Calculated properties

antiperovskite Rb3AuO (Pm-3m), Zn substituting for Au, 1 in 7
functional: hybrid DFT (HSE06)
computed max. energy gap near E<sub>F</sub>: 0.851 eV
computed energy gap between occupied and unoccupied states: 0.000 eV

Ca<sub>2</sub>PbI<sub>6</sub> (P-31m), isolated sheet, 1 ML
functional: rVV10
VBM depth below vacuum: 6.6 eV

ZrSHCl (R3m), isolated sheet, 1 ML
functional: mBEEF
remark: doubtful
conduction band minimum below the vacuum level: 4.7 eV

Ca<sub>3</sub>Mg<sub>4</sub> (P6<sub>3</sub>/m), (0001) surface plane, 5.4-Å-thick slab
functional: DFT (PBEsol)
surface energy: 0.6 J/m²

NbRu<sub>3</sub>Al<sub>2</sub> (P4/mmm)
functional: DFT (r2SCAN)
density of states within about 0.4 eV of the Fermi energy: 0.415 states/eV per atom

HfTe5 (Cm)
functional: rVV10
ΔE<sub>f</sub>: -0.3 eV atom⁻¹

indium bismuthide (P4/nmm), Si on the Bi site, Si doping level: 6.25%
functional: AM05
density of states within about 0.4 eV of the Fermi energy: 0.375 states/eV per atom

tellurium disulfide (C2), Bi on the S site, 1 of 16 replaced
functional: DFT (LDA)
remark: doubtful: it includes the strain energy of another functional's geometry
energy of substitution: 0.4 eV

Cd<sub>4</sub>HgS<sub>4</sub>Se (P1), Bi on the S site (site 4 of 4), 1 of 12 replaced
functional: AM05
remark: doubtful: the moment doesn't fit the electron count, so bands are partly filled on this k-mesh
total spin moment m<sub>s</sub> of the cell: 0.528 μ_B
largest local magnetic moment (spin contribution): 0.248 μ_B

indium phosphide (P4<sub>2</sub>/mnm), (0 0 1) surface plane, 18.7-Å-thick slab
functional: hybrid DFT (HSE06)
computed band-gap energy: 1.5 eV
observed: InP (phase not stated): band gap 1.35 eV (direct, unstrained)

Cd<sub>6</sub>ZnSe<sub>3</sub>Te<sub>4</sub> (Cm)
functional: DFT (r2SCAN)
ΔE<sub>f</sub>: -0.6 eV atom⁻¹

TaSn3S2Se6 (P2/m), sheet, 1 layer
functional: HSE12s
computed band-gap energy: 0.0 eV

Ti<sub>3</sub>IrRh<sub>2</sub> (P4/mmm), (1 0 1) surface plane, 8.4-Å-thick slab
functional: MS-PBEl
density of states within about 0.2 eV of the Fermi energy: 0.584 states/eV per atom

γ-tungsten trioxide, Mg on the W site (site 1 of 2), 1 of 8 replaced
functional: DFT (PBEsol)
remark: doubtful: the moment doesn't fit the electron count, so bands are partly filled on this k-mesh
computed max. energy gap near E<sub>F</sub>: 0.728 eV
computed energy gap between occupied and unoccupied states: 0.000 eV
observed: undoped WO3 (P21/c): band gap 2.7 eV

M-yttrium tantalate (C2/c)
functional: SOGGA11-X
computed max. energy gap near E<sub>F</sub>: 7.917 eV
computed energy gap between occupied and unoccupied states: 7.917 eV
observed: band gap 5.0 eV (transmittance)

CaMg<sub>2</sub>AsSb (P3m1), (11-20) surface plane, 9.0-Å-thick slab
functional: MS-PBEl
remark: doubtful: it includes the strain energy of another functional's geometry
surface energy: 0.7 J/m²

RbNbCl<sub>6</sub> (R-3), (11-20) surface plane, 9.4-Å-thick slab
functional: DFT (r2SCAN)
VBM depth below vacuum: 7.8 eV

W<sub>2</sub>Co<sub>3</sub>Pt<sub>4</sub> (C2/m), (1 0 0) surface plane, 12.1-Å-thick slab
functional: hybrid DFT (HSE06)
density of states within about 0.2 eV of the Fermi energy: 0.275 states/eV per atom
spin polarisation in the vicinity of the Fermi level: -32.40 %
largest local magnetic moment (spin contribution): 2.399 μ_B

SrAg<sub>2</sub>Zn (R3m), neutral interstitial Ag, 32-atom supercell, referenced to the pure elements
functional: DFT (LDA)
remark: doubtful: it includes the strain energy of another functional's geometry
E<sub>f</sub>: -0.1 eV

Ir<sub>4</sub>Cu (I4/m)
functional: DFT (PBEsol)
bulk modulus K: 338 GPa

Sr<sub>3</sub>RhN<sub>3</sub> (P6<sub>3</sub>/m), neutral interstitial Sr, 28 atoms per supercell
functional: DFT (r2SCAN)
largest atomic shift in the host crystal: 0.514 Å

SrPtGa (P-6m2), neutral C interstitial, 24 atoms per supercell
functional: DFT (PBEsol)
density of states within about 0.4 eV of the Fermi energy: 0.622 states/eV per atom

NiAu5Cu6 (Cmmm), neutral Au vacancy (site 1 of 3), 36-atom cell, from the pure elements
functional: DFT (r2SCAN)
E<sub>f</sub>: 1.0 eV

Ti<sub>5</sub>Rh (P4/mmm), vanadium on the Ti site (next to 1 Rh and 12 Ti), 1 of 20 replaced
functional: DFT (r2SCAN)
a-axis length: 3.056 Å
c: 10.37 Å
average distance from the impurity site to the 13 nearest atoms: 2.858 Å
volume change per atom: -1.191 %